First-principles data

Task: estimate the DFT-HSE06 result for monoclinic LiKSiAs2 in C2/m.
Answer: theoretical band gap 0.56 eV

Task: estimate the r2SCAN+U shifted to the HSE06 gap result for Ba2CuMo2F14 in C2/c.
Answer: refractive index at long wavelengths 1.61, electronic permittivity 2.59, refractive index at 589 nm 1.64, birefringence at long wavelengths 0.018, birefringence at 589 nm 0.027 and onset of direct absorption at 1 per μm 2.70 eV

Task: estimate the DFT-r2SCAN result for monoclinic Hf3In2S6 in C2/m.
Answer: permittivity at 633 nm (ε1) 5.1 and permittivity at 633 nm (ε2) 2.3

Task: estimate the DFT-r2SCAN result for Y4PtSe3 in Cmmm.
Answer: nearest neighbours (Y–Pt) 2.78 Å and nearest neighbours (Y–Se) 2.89 Å

Q: What does r2SCAN+U+rVV10 give for triclinic MnBr3 in P-1?
A: The nearest neighbours (Mn–Br) is 2.44 Å.

Task: estimate the r2SCAN+U result for Rb2NaCeBr6 in P21/c.
Answer: nearest neighbours (Ce–Br) 2.91 Å, nearest neighbours (Na–Br) 2.93 Å and nearest neighbours (Rb–Br) 3.47 Å

Q: What does DFT-r2SCAN give for cubic CuPtRhFe in F-43m?
A: The unscreened plasma energy of free electrons is 5.05 eV, the plasmonic quality −ε1/ε2 at 633 nm is 0.09, the sunlight absorbed by an opaque piece is 36 %, the daylight through a 10 nm film is 13 % and the mean interband ε2 from 800 to 2500 nm is 33.

Task: estimate the DFT-r2SCAN result for hexagonal ErCl3O12 in P63/m.
Answer: formation energy -0.58 eV/atom

Q: What does DFT-r2SCAN give for trigonal Ga2Au2AgY in P-3m1?
A: The permittivity at 633 nm (ε1) is -9.2 and the permittivity at 633 nm (ε2) is 12.

Task: estimate the r2SCAN+U+rVV10 result for rhombohedral Mn3Ag2Br8 in R-3m.
Answer: mean spins with what they induce (Mn) 5 μB

Q: What does DFT-r2SCAN give for monoclinic NaSeO2Br in P21/m?
A: The electron density of states mass is 2.6 m_e, the effective density of conduction states at 300 K is 1.1e+20 per cm³, the distance to the next conduction band is 1.53 eV, the hole mass is 1.8 m_e, the hole density of states mass is 3.7 m_e and the effective density of valence states at 300 K is 1.8e+20 per cm³.

Q: What does DFT-r2SCAN give for ThSi2-type YSi2 in I41/amd?
A: The elastic constant (C11) is 113 GPa, the elastic constant (C12) is 76.1 GPa, the elastic constant (C13) is 86.0 GPa, the elastic constant (C33) is 109 GPa, the elastic constant (C44) is 14.4 GPa and the elastic constant (C66) is 59.4 GPa.

Task: estimate the DFT-r2SCAN result for trigonal AlPd3Li2 in P-3m1.
Answer: electrons per atom (filled shells, Pd 4d) 9.5, band centre from the Fermi level (filled shells, Pd 4d) -3.29 eV, electrons per atom (filled shells, Al 3p) 2.2 and band centre from the Fermi level (filled shells, Al 3p) -3.54 eV

Q: What does DFT-r2SCAN give for trigonal PtCaF6 in P-31c?
A: The volume is 14.5 Å³/atom.
Measurements on PtCaF6 (R-3) find a volume of 14.64 Å³/atom (diffraction).

Q: What does DFT-r2SCAN give for tetragonal Ni2Mn in I41/amd?
A: The formation energy is -0.19 eV/atom.

Q: What does r2SCAN+U give for YFe2O4 in P-1?
A: The magnetic moment is 0.00 μB/atom.

Task: estimate the r2SCAN+rVV10 result for rhombohedral AcCsSe2 in R-3m.
Answer: energy above hull 0.0 meV/atom, cohesive energy 4.61 eV/atom, density 5.63 g/cm³ and formation energy with spin-orbit coupling -2.101 eV/atom

Q: What does DFT-r2SCAN give for La3Sc2Ga4 in C2/m?
A: The reflectance (450 nm) is 50 %, the reflectance (550 nm) is 53 %, the reflectance (633 nm) is 53 % and the reflectance (650 nm) is 53 %.

Q: What does r2SCAN+rVV10 give for monoclinic Tl4SIF in P21/m?
A: The mean Bader charge (Tl) is 0.60 e, the mean Bader charge (S) is -1.01 e, the mean Bader charge (I) is -0.60 e and the mean Bader charge (F) is -0.79 e.

Q: What does r2SCAN with spin–orbit coupling give for rhombohedral ZnK4As2 in R-3m?
A: The valence spin splitting is 0.00 meV, the valence spin splitting coefficient α is 0.00 eV Å, the conduction spin splitting is 0.00 meV and the conduction spin splitting coefficient α is 0.00 eV Å.

Q: What does DFT-HSE06 give for cubic IrEuLiH6 in F-43m?
A: The theoretical band gap is 1.62 eV.

Task: estimate the r2SCAN+rVV10 result for orthorhombic TiRb2PoS2 in Cmcm.
Answer: electron effective mass 0.98 m_e

Q: What does r2SCAN+rVV10 give for La8SbAs3Te4 in R-3m?
A: The colour CIELAB (L*) is 60, the colour CIELAB (a*) is -4, the colour CIELAB (b*) is -2 and the colour CIELAB (C*) is 5.

Q: What does DFT-r2SCAN give for tetragonal Mn5Cr4V in P4/mmm?
A: The states at the Fermi level is 0.54 per eV per atom.